First-principles data

Formula; Space group; System; Functional; Remark; Result; observed
LuSbS4; C2/c; -; DFT-HSE06; -; calculated band gap 0.91 eV; -
Hf₂TaC₂; R3̄m; at the lattice parameters of Hf₂ZrC₂; r2SCAN-L; -; density of states within about 0.2 eV of the Fermi level 0.682 states/eV per atom; -
ordered Hf₀.₂Ti₀.₈S₂; C2/m; -; r2SCAN+rVV10+SOC; doubtful: it includes the strain energy of another functional's geometry; formation energy -1.64 eV per atom; -
BaSrWMoO8; I-4; -; vdW-DF-cx+U; -; "hole mass (harmonic mean over directions) 2.619 m_e; energy of mixing from Ba2WMoO8 and Sr2WMoO8 in the I-4 structure 9.045 meV/atom"; -
SmBi₂O₄Br; P4/mmm; -; DFT-PBEsol; -; "lattice constant a 3.891 Å; lattice constant c 9.162 Å; density 8.525 g/cm³; mean distance to the nearest neighbour 2.407 Å"; a = 3.908, c = 9.194 Å (diffraction)
Sc2TiGeC; P4/mmm; -; DFT (LDA); -; density of states within about 0.2 eV of the Fermi level 0.703 states/eV per atom; -
K₂BeO₂; I4/mmm; -; SCAN+rVV10; -; volume 17.7 Å³ per atom; -
AgCuCo₂O₄; P6̄m2; -; DFT-PBEsol; -; "density 7.200 g/cm³; mean distance to the nearest neighbour 1.897 Å; lattice constant a 2.832 Å; lattice constant c 11.73 Å; mean distance from the Co site to its 6 nearest neighbours 1.894 Å"; -
RbNaTeBr₆; P312; -; DFT-PBEsol; -; "shear modulus (Hill average) 2.86 GPa; Young's modulus (Hill average) 7.72 GPa; elastic constant C11 15.62 GPa; elastic constant C12 9.96 GPa; elastic constant C13 6.87 GPa"; -
powellite (calcium molybdenum oxide); -; +2% (110) biaxial strain; DFT-r2SCAN; -; static dielectric constant 11.3; unstrained CaMoO4 (I41/a): static permittivity 10.79
SnGeTe; P4/nmm; -; DFT-HSE06; -; calculated band gap 0.00 eV; -
ordered Sn₀.₃₇₅Ge₀.₂₅Si₀.₃₇₅; P3m1; at p = 2 GPa; DFT (LDA); -; density of states within about 0.2 eV of the Fermi level 0.186 states/eV per atom; -
ZrTaSi; I4/mmm; +4.5% shear strain between [001] and [100]; DFT-HSE06; -; "density of states within about 0.2 eV of the Fermi level 0.356 states/eV per atom; energy relative to the unstrained cell 11.31 meV/atom; shear stress 4.441 GPa"; -
ordered HgS₀.₈Se₀.₂; Cm; -; Stillinger-Weber (force field); without LO-TO splitting; highest zone-center phonon frequency 347 cm⁻¹; -
LaPtGaN; P4/nmm; -; DFT-PBEsol; -; formation energy -1.04 eV per atom; -
Heusler FeCo₂In; Fm3̄m; -; r2SCAN+rVV10; -; calculated band gap 0.00 eV; -